Computed values

As4 Cd1 Ge1 P2 (P6̄m2, No. 187); GGA-PBE; volume 19.8 Å³/atom
Dion–Jacobson layered perovskite CsLaNb₂O₇; r²SCAN; volume 15.7 Å³/atom [expt.: volume = 15.49 Å³/atom (296 K, diffraction)]
orthorhombic TBCCO-2201 (Cmce, No. 64); PET-MAD-S 1.6 (machine-learned potential); volume 16.0 Å³/atom [expt.: volume = 15.87 Å³/atom (diffraction)]
Ag3 Au5 (I4/mmm, No. 139), biaxial ε∥ = -1%, (110) plane; GGA-PBE; volume 17.7 Å³/atom
Mg5 O7 Zn2 (R3̄m, No. 166), +4.5% uniaxial strain parallel to [112̄0]; SevenNet-l3i5 (machine-learned potential); volume 10.0 Å³/atom
Cu2 O3 Sr1 (Cmmm, No. 65), biaxial ε∥ = -2%, (001) plane; RPBE; volume 14.0 Å³/atom
Li2 Mg1 P1 (Pnma, No. 62); GGA-PBEsol; volume 16.5 Å³/atom
Ga4 N3 Sb1 (P3m1, No. 156), pressure: 2 GPa; rev-vdW-DF2; volume 15.0 Å³/atom
Br1 In2 Ni3 P1 (R3m, No. 160), biaxial ε∥ = -1%, (0001) plane; PET-OMat-S (machine-learned potential); volume 17.0 Å³/atom
ordered Sc₀.₅In₀.₅N (P3m1, No. 156); MS2; volume 14.9 Å³/atom
Hf1 O6 V1 Zr1 (P3m1, No. 156); CHGNet 0.3.0 (machine-learned potential); volume 10.5 Å³/atom
SrCaTi2O6 (I-42m); GGA-PBEsol; volume 11.4 Å³/atom
In2TeSe (R3m); PBE+D3(BJ); volume 32.3 Å³/atom
β-stannous telluride, biaxial ε∥ = +2%, (110) plane; GGA-PBEsol; volume 31.7 Å³/atom [expt.: unstrained SnTe (Fm-3m): volume = 31.45 Å³/atom (diffraction)]
ordered Sn₀.₂₅Si₀.₇₅ (P3m1, No. 156), +3.6% uniaxial strain parallel to [11̄00]; r²SCAN; volume 24.0 Å³/atom
Al7 Ni1 Pt2 Ru4 (P4mm, No. 99); GGA-PBEsol; volume 13.3 Å³/atom